First-principles data

HSE06@PBE predicts that In2AlSb3 (Imm2) has a calculated energy gap of 0.88 eV.

LDA predicts that Ru4Ir3 (P3m1, No. 156) (-1.5% strain applied along the [11-20] axis) has a calculated energy gap of 0.00 eV.

HSE06@PBE predicts that cesium hexafluorobismuthate (CsBiF6) (R-3, No. 148) (strained +3.6% in shear between [1-100] and [0001]) has a calculated energy gap of 5.07 eV.

AM05 predicts that Al3P2As (Imm2) has a calculated energy gap of 1.41 eV.

B3LYP gives double perovskite cesium sodium indium chloride a calculated energy gap of 4.89 eV. In experiments on it, the optical gap is 4.9 eV (powder, UV-vis absorption).

PBE0@PBE gives SnGe3HfSiN8 (Pm, No. 6) (+1.5% strain applied along the [100] axis) (remark: doubtful: the step to a band edge, which was taken from another method's bands, may not hold here) a calculated energy gap of 3.42 eV.

PBE gives ScSi2TaO8 (I-4m2, No. 119) a calculated energy gap of 3.57 eV.

PBEsol predicts that rock-salt GeS (Fm-3m) (at 2 GPa) has a calculated energy gap of 0.00 eV. When GeS (orthorhombic) at ambient pressure is measured, the band gap is 1.6 eV (indirect).

LDA gives Ga4TeSeS2 (Ama2, No. 40) (remark: doubtful: the gap is so narrow that the bands may be crossed or inverted) a calculated energy gap of 0.11 eV.

r2SCAN gives rutile niobium dioxide (P4_2/mnm, No. 136) (at 9 gigapascals) a calculated energy gap of 0.00 eV. Measurements on NbO2 (I41/a) at ambient pressure find a band gap of 0.88 eV.

PBE+D3 predicts that S (P3121) has a calculated energy gap of 2.05 eV. Measurements on S (Fddd) find a band gap of 2.5 eV.

r2SCANh predicts that ScGe2SbSe5 (P3m1, No. 156) has a calculated energy gap of 1.16 eV.

PBE gives Ta3TiC4 (Cmmm) a calculated energy gap of 0.00 eV.

HSE06 predicts that GdAs (Fm-3m) has a calculated energy gap of 0.00 eV.

HSEsol predicts that a two-dimensional crystal of zirconium diselenide (ZrSe2) (lattice fixed to that of VSe2) has a calculated energy gap of 0.00 eV.

GW (G0W0 from PBE) gives cubic zinc sulfide (+1.6% [001] uniaxial strain, lateral dimensions fixed) a calculated energy gap of 3.03 eV. As measured, unstrained ZnS (cubic, F-43m) has a band gap of 3.68 eV (298 K).